Simulation summary

According to WC, the (100) surface of In3PAs2 [Imm2] (8.5 Å film) has a theoretical energy gap of 1.08 eV. In experiments on bulk In3PAs2 (alloy, F-43m), the band gap is 0.7 eV (0 K, transmission edge and photoluminescence).
At the HSE06+D3(BJ) level, a neutral vacant In site (site 1 of 5) in In5GaTeSe5 [P3m1] (36 atoms per supercell) (remark: doubtful) shows a net μ_spin per cell of 0.000 μ_B and a largest single-site spin moment (m_max) of 0.000 μ_B.
According to HSE, BaCaZn (010) [C2/m] (slab thickness = 4.4 Å) has a theoretical energy gap of 0.00 eV.
At the EV93 level, BaSrMgIn (110) [F-43m] (slab thickness = 11.7 Å) shows a mean density of states in a window of roughly ±0.2 eV centred on EF of 0.729 states/eV per atom.
According to r2SCAN+SOC, a substitutional Hf impurity at the Ta site (12-fold site) in Ta3B2 [P4/mbm] (1/24 substitution) has a substitution energy E_sub of 0.84 eV.
At the r2SCAN+rVV10 level, a substitutional Nb impurity at the Mo site in W2MoSe2Te4 [P-6m2] (1/4 substitution) (remark: doubtful: the moment doesn't fit the electron count, so bands are partly filled on this k-mesh) shows a net μ_spin per cell of 0.773 μ_B and a largest single-site spin moment (m_max) of 0.086 μ_B.
At the rVV10 level, a sheet of 1T-TaTe2 [P-3m1] (2 layers) shows an E_vac − EF of 4.57 eV.
According to HSE, WMoGe2Si2 (010) [Amm2] (slab thickness = 6.9 Å) has a theoretical energy gap of 0.00 eV.
According to GGA-PBEsol, the (110) surface of Cu2HgGeSe2Te2 [Fmm2] (8.9 Å film) has a specific surface energy of 0.46 J/m^2.
According to GGA-PBEsol, InGa4PSb4 (11-20) [R3m] (slab thickness = 8.6 Å) has an ionization potential (IP) of 4.67 eV.
At the GGA-PBEsol level, Ba2Sr7 [P-3m1] shows a bulk modulus B of 12 GPa.
At the MS0 level, a neutral vacant Ta site in ordered Ta0.5Nb0.5Ru3 [I4/mmm] (32-atom supercell, elemental reference states) (remark: doubtful: it includes the strain energy of another functional's geometry) shows a ΔEf of 5.13 eV.
At the HSE level, a neutral vacant Ba site (site 2 of 3) in Ba6In2O [P21/c] (36 atoms per supercell) shows a mean density of states in a window of roughly ±0.4 eV centred on EF of 0.848 states/eV per atom.
According to HSE, a substitutional Na impurity at the Mg site in chalcopyrite magnesium silicon arsenide (1/10 substitution) has a theoretical largest spacing between adjacent energy levels near the Fermi level of 1.620 eV and a theoretical HOMO-LUMO energy gap ΔEHL of 0.000 eV. As measured, undoped MgSiAs2 (I-42d) has an optical gap of 1.83 eV (at an unstated temperature).
According to r2SCAN+rVV10+SOC, Ge2SnF8 [C2/m] has a volume per atom of 14.8 A^3/atom.
According to r²SCAN, Ag2CdSiS4 [I-42m] has a volume per atom of 22.3 A^3/atom.